How well do first-principles methods describe Heusler ScNi2Ga?

Volume: calculated: r²SCAN+rVV10 13.28 Å³/atom; GGA-PBEsol 13.22 Å³/atom; GGA-PBE 13.84 Å³/atom; r2SCAN meta-GGA 13.41 Å³/atom; PET-OMAD-S (machine-learned potential) 13.23 Å³/atom; PET-OMat-S (machine-learned potential) 13.81 Å³/atom; DFT-LDA 12.76 Å³/atom | measured: 13.67 Å³/atom (diffraction)
Lattice constant a: calculated: GGA-PBEsol 5.961 Å; r2SCAN meta-GGA 5.987 Å | measured: 6.025 Å (diffraction)